DFT results

[AM05] α-TeO2 [P41212]: calculated bandgap energy = 2.81 eV [measured: band gap = 3.58 eV (powder, 295 K, diffuse reflectance)]
[PBEsol] Pb3HfTi2S9 [Cmmm]: ΔHf = -0.88 eV/atom
[LDA] NiCu7 [C2/m]: B0 = 208 GPa
[PBE] FePtNi6 [P4/mmm], uniaxially strained by +2% along [110]: DOS near EF (about ±0.2 eV) = 1.260 states/eV per atom, spin polarization near EF = -66.58 %, maximum site-projected spin moment = 2.879 μB, energy relative to the unstrained structure = 3.416 meV/atom, uniaxial stress σ (positive in tension) = 4.488 GPa
[LDA (VWN)] ScGaO3 [R3c]: calculated bandgap energy = 3.87 eV
[PET-OMat-S (machine-learned potential)] murashkoite (FeP): average volume per atom = 11.3 Å³/atom [measured: volume = 11.80 Å³/atom (diffraction)]
[LDA] HMnO2 [P21/c], uniaxially strained by +3% along [100]: longest O bond length in the first coordination shell = 1.258 Å, ⟨ε⊥⟩ = -0.850 %
[r2SCAN] RuNi [R-3m]: DOS near EF (about ±0.2 eV) = 1.194 states/eV per atom, avg. Fermi velocity vF = 4.038 10⁵ m/s
[PBE] CuAlO2 [R3m], under 4.5 GPa pressure: effective mass of electrons = 0.45 m₀
[PBEsol] rhombohedral Sb, under 1 GPa pressure (remark: without LO-TO splitting): maximum zone-center phonon frequency (no LO-TO splitting) = 137 cm⁻¹ [measured: Sb (rhombohedral beta-antimony, R-3m) at ambient pressure: highest zone-centre phonon = 150.1 cm⁻¹ (Raman microscopy)]
[PBE] Na3ScAs2 [Cmmm]: calculated bandgap energy = 0.00 eV
[PBEsol] B1 KH: average high-frequency dielectric constant = 2.854